DFT results

Ca3Ga11 [Immm] | r2SCAN+rVV10 | volumetric mass density: 5.44 g/cc | formation energy with respect to competing phases: 45 meV per atom | E_coh: 3.26 eV atom⁻¹ | total density of states (TDOS) at E_F: 0.33 per eV per atom
Pb3Tb14Se24 [C2] | r2SCAN+rVV10 | modulus of rigidity (G): 32 GPa | tensile modulus: 83 GPa
ZrCuSiAs-type LaMnAsO | r2SCAN | max. atomic moment: 3.91 μ_B | saturation magnetic polarisation J_s: 0.00 T | ferromagnetic stabilization energy relative to the lowest competing magnetic order: -475 meV per magnetic atom [measured: ordered moment = 3.34 μB (tetragonal, powder, for Mn, 2 K, neutron diffraction)]
MgCr2Se4(311) [Fd-3m] | r2SCAN (remark: may be polar) | surface energy γ: 0.77 J/m2
α-Fe2O3 | r2SCAN+U | net magnetization: 0.00 μB/atom [measured: saturation moment per atom = 0.002 μB (α (hematite), in a saturating field, along perpendicular to [111], weak ferromagnetic moment of canted antiferromagnet)]
CuAlSeS [I2_12_12_1] | HSE06 | calculated direct gap E_g^dir: 2.64 eV | bandgap calculated with spin–orbit coupling (SOC): 2.62 eV | volumetric mass density: 4.13 g/cc | formation energy with respect to competing phases: 9 meV per atom
ScInTe3 [Cmc2_1] | HSEsol | E_form: -0.92 eV atom⁻¹
BiNbO4 [P-1] | a fit to the RPA's screening (on r2SCAN's bands) | inverse range of the dielectric screening: 1.35 Å⁻¹